Calculated properties

[PBEsol] monoclinic Ca2Ge2Se3Te3 (space group Cm, No. 8), (010) facet, 9.6 Å thick film: calculated bandgap = 0.82 eV
[revPBE] Si2WZr, slab model of the (010) surface, ca. 10 Å thick, in the ordered crystal's own setting, outermost Zr sites occupied by Ta: calculated bandgap = 0.00 eV
[WC] rhombohedral InO3Sc (space group R-3, No. 148): calculated bandgap = 3.21 eV
[HSE06] wurtzite MgTe, (11-20) facet, 13.8 Å thick film: calculated bandgap = 3.41 eV [observed: bulk MgTe (β, wurtzite, P63mc): band gap 3.49 eV (direct)]
[HSE06@PBE] monoclinic AlAs2Br2Nb (space group Pm, No. 6), 2D sheet, layer count 2: calculated bandgap = 0.63 eV
[PBEsol] orthorhombic CHfN2TiZr (space group Amm2, No. 38): calculated bandgap = 0.00 eV
[WC] wurtzite InSb, (11-20) facet, 6.9 Å thick film: calculated bandgap = 0.75 eV [observed: bulk InSb (sphalerite, F-43m): band gap 0.18 eV (at Γ)]
[PBE+D4] rhombohedral AlAsCuI (space group R3m, No. 160), 2D sheet, layer count 2: calculated bandgap = 0.00 eV
[r2SCAN] TiMoN2, (10-10) film, about 7 Å thick, with C for the outermost N: calculated bandgap = 0.00 eV
[HSE03] CdI2-type Se2Sn: calculated bandgap = 0.83 eV [observed: band gap 1.0 eV]
[HSE03] monoclinic AgInO8W2 (space group P2/c, No. 13): calculated bandgap = 3.04 eV [observed: AgInO8W2 (P2/c): band gap 3.12 eV (nanostructure, UV-vis diffuse reflectance)]
[PBEsol] trigonal C3Ge4Si (space group P3m1, No. 156): calculated bandgap = 0.00 eV